Simulation summary

| Formula | Space group | Functional | Elastic constant C33 [GPa] | Elastic constant C44 [GPa] | Poisson's ratio (Hill average) | Longitudinal speed of sound in a polycrystal [km/s] | Transverse speed of sound in a polycrystal [km/s] | Elastic Debye temperature [K] | experimental value |
|---|---|---|---|---|---|---|---|---|---|
| SrCo2Al9 | P6/mmm | DFT-PBEsol | 161.2 | 74.03 | 0.216 | 6.908 | 4.159 | 530.1 | Debye temperature 436 K (calorimetric, relaxation calorimetry) |
| KBaSeCl | P4/mmm | DFT-PBEsol | 63.27 | 10.02 | 0.266 | 3.766 | 2.125 | 218.9 | - |